{"formula": "Co3Ni4", "sg": "I4/mmm, No. 139", "xc": "r2SCAN-L", "remark": "doubtful: it includes the strain energy of another functional's geometry", "energy of formation [eV/atom]": 0.00}
{"formula": "NiInGaTe4", "sg": "I-4, No. 82", "xc": "PBEsol", "energy of formation [eV/atom]": -0.17}
{"formula": "C2Cl6Zn", "sg": "P2_1/c, No. 14", "case": "at a pressure of 2 GPa", "xc": "HLE17", "mean electron mass [m_e]": 1.51}
{"formula": "NbW2MoSe8", "sg": "P3m1, No. 156", "xc": "rVV10", "volume [Å³/atom]": 21.7}
{"formula": "Ga5Al2Sb7", "sg": "I-4m2, No. 119", "xc": "r2SCAN-L", "remark": "doubtful: it includes the strain energy of another functional's geometry", "energy of formation [eV/atom]": -0.24}
{"formula": "C7H8S", "sg": "P2_1, No. 4", "xc": "HSE06+D3(BJ)", "computed band gap [eV]": 4.75}
{"formula": "Mg2Al2Se5", "sg": "P-3m1, No. 164", "xc": "DD-RSH-CAM", "computed band gap [eV]": 2.57}
{"formula": "VPtSe4", "sg": "C2/m, No. 12", "xc": "rev-vdW-DF2", "energy of formation [eV/atom]": -0.45}
{"formula": "cubic BaVO3", "xc": "LDA (VWN)", "net moment [μB/atom]": 0.05}
{"formula": "TiWMoSe6", "sg": "P3m1, No. 156", "xc": "rVV10", "lowest optical phonon at the zone centre (negative if imaginary) [cm⁻¹]": 19.13}
{"formula": "Ba3MnSb2O6", "sg": "P-3m1", "case": "at 9 GPa", "xc": "r2SCAN", "lattice constant a [Å]": 5.680, "lattice constant c [Å]": 6.799, "density [g/cm³]": 7.048, "mean distance to the nearest neighbour [Å]": 2.202, "shortest distance from O to its first shell of neighbours [Å]": 2.019, "change in volume [%]": -8.983}
{"formula": "Hf2Te3OCl4", "sg": "Cm, No. 8", "xc": "r2SCAN-L", "remark": "doubtful: it includes the strain energy of another functional's geometry", "energy of formation [eV/atom]": -1.59}
{"formula": "TiIrGa", "sg": "P6_3/mmc, No. 194", "xc": "PBEsol+DMFT", "largest lasting moment of a d shell in the paramagnet [μB]": 0.186, "largest instantaneous moment of a d shell [μB]": 1.572, "mass enhancement of the quasiparticles": 1.165}
{"formula": "SbAlP2", "sg": "P-4m2, No. 115", "case": "at a pressure of 2 GPa", "xc": "PBEsol", "volume [Å³/atom]": 23.7}
{"formula": "Ba2AuN", "sg": "Cmcm, No. 63", "xc": "MS-B86bl", "energy of formation [eV/atom]": -0.49}
{"formula": "HfSn2S6", "sg": "C2/m, No. 12", "xc": "rev-vdW-DF2", "hole mass (harmonic mean over directions) [m_e]": 0.555}
{"formula": "Co6Al5Si", "sg": "Cmmm, No. 65", "xc": "HSE06", "remark": "doubtful", "energy of formation [eV/atom]": -0.49}
{"formula": "CrFe5Al2", "sg": "I4/mmm", "case": "+2.4% uniaxial strain along [001]", "xc": "MS1", "density of states within about 0.2 eV of the Fermi level [states/eV per atom]": 0.473, "spin polarisation near the Fermi level [%]": 74.10, "largest spin moment on one atom [μB]": 2.658}
{"formula": "AgNiRhCl6", "sg": "P-31m, No. 162", "xc": "OFR2", "net moment [μB/atom]": 0.22}
{"formula": "SiHBr3", "sg": "P6_3, No. 173", "case": "at a pressure of 2 GPa", "xc": "HSE06+D3", "volume [Å³/atom]": 25.9}
{"formula": "CoGaB2O6", "sg": "R-3", "case": "spins ferromagnetic", "xc": "SOGGA11", "remark": "doubtful: it includes the strain energy of another functional's geometry", "energy of formation [eV/atom]": -1.46}
{"formula": "Heusler Co2MnGa", "case": "uniaxially strained by -2.4% along [110]", "observed": "unstrained Co2MnGa (Fm-3m): band gap 0 eV (a metal, no gap)", "xc": "PBEsol+DMFT", "computed band gap [eV]": 0.00}
{"formula": "4H-SnS2", "sg": "P6_3mc, No. 186", "case": "at a pressure of 6 GPa", "observed": "SnS2 (P-3m1) at ambient pressure: smallest direct gap 2.88 eV (optical measurement)", "xc": "HSE06+D3(BJ)", "computed smallest direct gap [eV]": 2.197, "median energy of the optical transitions [eV]": 6.514}
{"formula": "Zr2NiGeSi", "sg": "C2/m", "case": "-1.2% biaxial strain in the (001) plane", "xc": "r2SCAN", "longest distance from Ni to its first shell of neighbours [Å]": 2.438, "strain normal to the (001) plane [%]": 0.993}
{"formula": "BaSrCl4", "sg": "P4/mmm, No. 123", "case": "under biaxial strain of +2.4% in the (110) plane", "xc": "PET-OMat-S (machine-learned potential)", "volume [Å³/atom]": 32.6}
{"formula": "HgCdSTe", "sg": "R3m, No. 160", "xc": "Stillinger-Weber (force field)", "lowest optical phonon at the zone centre (negative if imaginary) [cm⁻¹]": 55.77}
{"formula": "alpha-cristobalite GeO2", "sg": "P41212", "case": "+2.4% shear strain between [100] and [001]", "xc": "PBEsol", "mean electron mass [m_e]": 0.45}
{"formula": "CaSbS3", "sg": "R-3, No. 148", "xc": "r2SCAN+D3(BJ)", "hole mass (harmonic mean over directions) [m_e]": 1.849}
{"formula": "HfZrTi2Si8", "sg": "Pm, No. 6", "case": "under biaxial strain of -0.8% in the (100) plane", "xc": "PBEsol", "volume [Å³/atom]": 14.9}
{"formula": "Lu3CP", "sg": "Cmcm", "xc": "r2SCAN+SOC", "density of states within about 0.2 eV of the Fermi level [states/eV per atom]": 0.644}
{"formula": "Mg3Hg2Se5", "sg": "R3m, No. 160", "xc": "SevenNet-l3i5 (machine-learned potential)", "elastic constant C44 [GPa]": 13.47, "Poisson's ratio (Hill average)": 0.339, "longitudinal speed of sound in a polycrystal [km/s]": 3.559, "transverse speed of sound in a polycrystal [km/s]": 1.758, "elastic Debye temperature [K]": 192.1}
{"formula": "EuSrTi2O6", "sg": "I-42m, No. 121", "xc": "mBEEF", "volume [Å³/atom]": 11.9}